According to hybrid DFT (HSE06), CeCa2O4 (Pbam) has a volume of 14 Å^3/atom.
According to r2SCAN+U, V3NaO7 (C2) has a volume of 13 Å^3/atom.
At the hybrid DFT (HSE06) level, Zn26BeO27 (F-43m) shows a volume of 12 Å^3/atom.
At the optB86b-vdW level, SrSeO3 (P2_1/m) shows a volume of 15 Å^3/atom. In experiments on it, the volume is 15.29 Å³/atom (295 K, diffraction).